Benchmark for Co2N (Pnnm)

Density. In the lab it is 7.66 g/cm³ (X-ray density). Calculations give 8.05 g/cm³ with r²SCAN+rVV10, 8.284 g/cm³ with GGA-PBEsol and 7.97 g/cm³ with r²SCAN.

Volume. Experiment gives 9.52 Å³/atom (diffraction). Calculations give 9.124 Å³/atom with PET-OMat-S (machine-learned potential), 9.198 Å³/atom with SevenNet-l3i5 (machine-learned potential), 9.16 Å³/atom with r²SCAN, 8.69 Å³/atom with HSE, 8.794 Å³/atom with PET-OMAD-S (machine-learned potential), 8.811 Å³/atom with GGA-PBEsol, 8.997 Å³/atom with rev-vdW-DF2, 8.464 Å³/atom with HSEsol, 8.95 Å³/atom with vdW-DF-C09, 9.131 Å³/atom with MACE-MPA-0 (machine-learned potential), 8.819 Å³/atom with r²SCAN+rVV10, 8.911 Å³/atom with MS-PBEl, 8.737 Å³/atom with mBEEF and 8.612 Å³/atom with DFT-LDA.